We ran DFT-PBE on an atomically thin sheet of ordered GeTe0.75S0.25 (+0.8% in-plane biaxial strain) and found that its EA is 3.46 eV.
When trigonal LiCuAl2 (No. 164) is calculated with PET-MAD-S 1.6 (machine-learned potential), the bulk modulus B_0 is 37 GPa.
We ran DFT-PBEsol on B4AsSb3 (Amm2) and found that its computed lowest direct bandgap is 0.670 eV.
We ran DFT (LDA) on trigonal Ba2TiVS6 (No. 164) ((11-20)-plane biaxial strain: -1.5%) (remark: doubtful: the k-mesh, or the interpolation on it, may be too coarse) and found that its density of electronic states g(E) within roughly 0.2 eV on either side of the Fermi level is 0.322 states/eV per atom.
We ran DFT (LDA) on orthorhombic CdSnO2 (No. 74) (remark: doubtful: it includes the strain energy of another functional's geometry) and found that its formation enthalpy is -1.24 eV atom⁻¹.
When α-SnO (P4/nmm) is calculated with DFT (LDA), the atomic volume is 17.0 Å3/atom. In the lab, it shows a volume of 18.13 Å³/atom (296 K, diffraction).
When Ti4In2BO (P-3m1) is calculated with MACE-MPA-0 (machine-learned potential), the elastic constant C44 is 65.84 GPa.
We ran DFT-PBEsol on cubic Pb3SnO (No. 221) (remark: without LO-TO splitting) and found that its highest optical phonon frequency at Γ is 93 cm^-1.